DFT results

PBEsol run on beta-SbO2 (C2/c) finished: heat of formation = -1.38 eV/atom; vs experiment: SbO2 (phase not stated): formation enthalpy = -1.568 eV/atom (298 K)
revTPSS run on rhombohedral WSTe (R3m) (remark: doubtful: it includes the strain energy of another functional's geometry) finished: heat of formation = -0.22 eV/atom
MACE-MPA-0 (machine-learned potential) run on ZnPbCl6 (R-3) finished: heat of formation = -0.85 eV/atom
PBE run on monoclinic ordered In0.75Al0.25As (Cm), Cm order with 46% unlike pairs finished: heat of formation = -0.29 eV/atom
PET-OMat-S (machine-learned potential) run on TaNbCN (Pmm2) finished: heat of formation = -0.75 eV/atom
PBEsol run on monoclinic Cu6SeTe5 (Cm) finished: heat of formation = -0.01 eV/atom
r2SCAN run on trigonal ordered Ge0.625Si0.375 (P3m1) (remark: doubtful: it includes the strain energy of another functional's geometry) finished: heat of formation = 0.02 eV/atom
LDA run on monoclinic ordered SnCdS0.5Se1.5 (Pm) (remark: doubtful: it includes the strain energy of another functional's geometry) finished: heat of formation = -0.43 eV/atom
PBE run on monoclinic AlIn2PSb2 (Cm) finished: heat of formation = -0.16 eV/atom
RPBE run on tetragonal Al3HgLa (I4mm) (remark: doubtful: it includes the strain energy of another functional's geometry) finished: heat of formation = -0.32 eV/atom
PET-OMat-S (machine-learned potential) run on monoclinic Al2ZnNi2Fe (Pm) finished: heat of formation = -0.40 eV/atom
LDA run on monoclinic IrTi7Si8 (Pm) (remark: doubtful: it includes the strain energy of another functional's geometry) finished: heat of formation = -0.78 eV/atom
PBEsol run on trigonal VTaN2 (P-3m1) (remark: doubtful: it includes the strain energy of another functional's geometry) finished: heat of formation = -1.17 eV/atom
PBEsol+D3 run on RbSn2Sb3O12 (R-3) (remark: doubtful: it includes the strain energy of another functional's geometry) finished: heat of formation = -1.26 eV/atom
PW91 run on rhombohedral ordered KTa0.5Nb0.5O3 (R3m) finished: heat of formation = -2.74 eV/atom
PBE run on YSc2Al3N6 (Cm) (remark: doubtful: it includes the strain energy of another functional's geometry) finished: heat of formation = -1.35 eV/atom
SevenNet-l3i5 (machine-learned potential) run on orthorhombic SnLi4S3O (Cmc21) finished: heat of formation = -1.21 eV/atom
PBEsol run on tetragonal Sc2LaS4I (P4/mmm) finished: heat of formation = -1.81 eV/atom
SevenNet-l3i5 (machine-learned potential) run on trigonal CuNi2Co3 (P-3m1) finished: heat of formation = -0.02 eV/atom
MACE-MPA-0 (machine-learned potential) run on hexagonal In2Ni3Au (P-6m2) finished: heat of formation = -0.13 eV/atom
PBE+U run on orthorhombic Al3PdGd (Cmmm) finished: heat of formation = -0.51 eV/atom
PBEsol run on rocksalt zirconium nitride finished: heat of formation = -1.98 eV/atom; vs experiment: formation enthalpy = -87 kcal/mol (298 K)
r2SCAN run on hexagonal ordered Si0.5Ge0.5 (P63/mmc) (remark: doubtful: it includes the strain energy of another functional's geometry) finished: heat of formation = 0.47 eV/atom
AM05 run on rhombohedral calcium titanate (R3m) finished: heat of formation = -3.22 eV/atom; vs experiment: CaTiO3 (Pnma): formation enthalpy = -1661 kJ/mol (298 K, Kubaschewski's thermochemical tables)